We ran MACE-MPA-0 (machine-learned potential) on intermetallic TiAl2 (P6422) and found that its volume is 16.7 Å^3/atom. In experiments on TiAl2 (Cmmm), the volume is 16.09 Å³/atom (diffraction). When Ti3Se2Te4 (P-6m2) is calculated with optB86b-vdW, the electronic density of states near the Fermi level (within about 0.2 eV) is 0.613 states/eV per atom. We ran HSE06+D3(BJ) on InAsS (C2/m) and found that its theoretical Eg^dir is 2.040 eV and its mh* (harmonic average over directions) is 0.834 m₀. When intermetallic Zr6FeGaSn (P-6) (-3% biaxial strain in the (0001) plane) is calculated with LAK, the electronic density of states near the Fermi level (within about 0.2 eV) is 1.202 states/eV per atom. We ran HSE06 on Mg2Ge5ZnO8 (P4mm) (at 1.5 GPa) and found that its theoretical bandgap is 1.34 eV. We ran r2SCAN on intermetallic NiAuCu2In8 (I4/mmm) and found that its ρ_calc is 8.527 g/cc, its average nearest-neighbor distance ⟨dNN⟩ is 2.701 Å and its average nearest-neighbor distance at the 8-coordinate Ni site is 2.681 Å. When intermetallic SrYMg4Pd2 (Amm2) is calculated with MACE-MPA-0 (machine-learned potential), the volume is 23.6 Å^3/atom. When Sc3S4 (scandium sulfide) (C2/m) (-2.25% biaxial strain in the (010) plane) is calculated with LDA, the theoretical bandgap is 0.00 eV. We ran HSE06 on CsGeSbI6 (P-31m) and found that its volume is 49.0 Å^3/atom. We ran rMS-RPBEl on Mg2MnCl6 (magnesium manganese chloride) (C2/m) (spins ferromagnetic) (remark: doubtful: it includes the strain energy of another functional's geometry) and found that its formation energy per atom is -1.58 eV per atom. When C10H20MgO12 (P-1) is calculated with PET-OMat-S+D3(BJ) (machine-learned potential), the volume is 8.6 Å^3/atom. In the lab, C10H20MgO12 (P-1) shows a volume of 8.84 Å³/atom (296 K, diffraction). When C7H4Cl2O (P21) is calculated with LDA, the volume is 11.2 Å^3/atom. Experimentally, it has a volume of 12.56 Å³/atom (120 K, diffraction). When Li2ZnTi3O8 (lithium zinc titanium oxide) (P213) (+1.6% biaxial strain in the (001) plane, other dimensions held) is calculated with r2SCAN50, the theoretical Eg^dir is 8.456 eV. We ran OFR2 on intermetallic Y4Pt4GaSn (P4/mbm) and found that its electronic density of states near the Fermi level (within about 0.4 eV) is 0.564 states/eV per atom. We ran r2SCAN on σ-Ta2Al (+1.2% biaxial strain in the (001) plane) and found that its cell length a is 10.02 Å, its cell length c is 5.154 Å, its ρ_calc is 12.47 g/cc, its average nearest-neighbor distance ⟨dNN⟩ is 2.669 Å, its shortest center-to-vertex distance in the Ta coordination polyhedron is 2.557 Å and its longest Ta–neighbour distance in the first coordination sphere is 3.331 Å. Experiment gives unstrained Ta2Al (Nb2Al type, P42/mnm) a = 9.828, c = 5.232 Å. Experiment gives unstrained Ta2Al (P42/mnm) a density of 12.774 g/cm³ (X-ray). We ran r2SCAN+rVV10 on intermetallic RhCu7 (Fm-3m) and found that its volume is 11.7 Å^3/atom.